Ga2SeS, two-dimensional crystal | PBE | mean in-plane Young's modulus of the sheet 70.97 N/m
w-boron nitride, (11-20) surface plane, 8.9 Å thick layer | PBE | ionization potential 6.64 eV
rock-salt BaTe (Fm-3m) | PET-MAD-S 1.6 (machine-learned potential) | volume 43.7 Å³ per atom [expt.: volume = 42.62 Å³/atom (diffraction)]
rutile vanadium(IV) oxide | r2SCAN+rVV10 (remark: doubtful) | density of states within about 0.2 eV of the Fermi level 0.798 states/eV per atom
Sr2CuO2Br2 (I4/mmm), (100) surface, 10.0 Å film | PET-OMat-S (machine-learned potential) | surface energy 0.84 J/m²
MoGeSi (Pmn21) | PBE | density of states within about 0.4 eV of the Fermi level 0.119 states/eV per atom
AlGaIn2N4 (Pm) | PBE0@PBE | calculated band gap 2.49 eV
Fe4LaP12 (Im-3), Al_Fe defect, doped with 12.5% aluminum | PBE (remark: doubtful) | density of states within about 0.4 eV of the Fermi level 0.149 states/eV per atom
AlGa4As5 (Cm) | SevenNet-0+D3(BJ) (machine-learned potential) | volume 22.9 Å³ per atom
Li3N (trilithium nitride) (P6/mmm) | PBEsol | calculated smallest direct gap 1.297 eV
Ge2BiSbTe5 (Cm), (010) surface, 12.3 Å film | HSE06 (remark: doubtful: differences from other cells or methods may come from unequal k-meshes, smearings or other settings) | ionization potential 5.11 eV
HfO2 (hafnium(IV) oxide) (P-3m1) | LDA | volume 13.4 Å³ per atom [expt.: HfO2 (P21/c): volume = 11.53 Å³/atom (diffraction)]
half-Heusler SnCuMg, (110) surface plane, 10.9 Å thick layer | LDA (remark: doubtful) | density of states within about 0.2 eV of the Fermi level 0.335 states/eV per atom
NbTi2N3 (I4/mmm), W_Nb defect, 1/5 substitution | r2SCAN | density of states within about 0.4 eV of the Fermi level 0.430 states/eV per atom
fcc aluminium | PBE | density of states within about 0.4 eV of the Fermi level 0.409 states/eV per atom
wurtzite ZnTe (P63mc), neutral Zn vacancy, under +1% of biaxial strain in the (0001) plane, 36-atom cell, Zn-rich | SevenNet-0 (machine-learned potential) | defect formation energy 1.61 eV
InBiSb4Te9 (Cm), two-dimensional crystal, 2-layer | PBEsol+D3(BJ) (remark: doubtful) | electron affinity 4.52 eV
M'-YTaO4 (P2/c) | LDA | energy of formation -3.69 eV per atom [expt.: formation enthalpy = -2067 kJ/mol (M' monoclinic, powder, 298 K, oxide melt solution calorimetry with literature oxide enthalpies)]
ZrTiO4 (P21/c) | PET-OMat-S+D3(BJ) (machine-learned potential) | volume 11.6 Å³ per atom
SnSi5C6 (Cm), Al substituting for Sn, 1 in 4 | MACE-MPA-0 (machine-learned potential) | substitution energy -2.34 eV
CuAu-ordered AlGaN2 (P-4m2), neutral V_N defect, 32-atom supercell, referenced to the pure elements | LAK (remark: doubtful: it includes the strain energy of another functional's geometry) | defect formation energy 5.32 eV
ZnMg2O3 (P-3m1), neutral V_Zn defect, 24-site supercell | PBE | net spin moment of the cell 2 μB | largest spin moment on one atom 0.200 μB
AlGaSc2N4 (I-4), Pb_Sc defect (site 2 of 2), doped with 25% lead | PBE | calculated widest gap near the Fermi level 1.256 eV | calculated gap between filled and empty levels 0.000 eV
Ag2La (Imma), Mg_Ag defect, 1/16 substitution | PET-MAD-S 1.6 (machine-learned potential) | substitution energy 0.18 eV
Al2TeSe (P-6m2) | r2SCAN+D4 | volume 28.3 Å³ per atom
Nb4N5 (I4/m), (001) surface, 4.3 Å film | rev-vdW-DF2 | work function 3.54 eV
Al4Sr (I4/mmm), Ge_Al defect (5-fold site), doped with 12.5% germanium | PBEsol | density of states within about 0.4 eV of the Fermi level 0.358 states/eV per atom
ZnMgSSe (R3m), (11-20) surface plane, 4.0 Å thick layer | HSE06@PBE | ionization potential 7.04 eV
YLuPCl (R3m) | PET-OMAD-S (machine-learned potential) (remark: doubtful: it relaxed to a cell whose proportions differ from the given one's by over 8%) | bulk modulus 47 GPa
SnSiO4 (Cmmm), (010) surface plane, 12.9 Å thick layer | PBE (remark: doubtful: it includes the strain energy of another functional's geometry) | surface energy 1.01 J/m²
GaIn2Te2Se (P3m1), neutral Te_Ga defect, 24-site supercell | PBEsol | density of states within about 0.4 eV of the Fermi level 0.436 states/eV per atom
Pd10YNa (P6/mmm), neutral V_Pd defect (12-fold site), 36-atom supercell, referenced to the pure elements | PET-OMAD-S (machine-learned potential) | defect formation energy 1.09 eV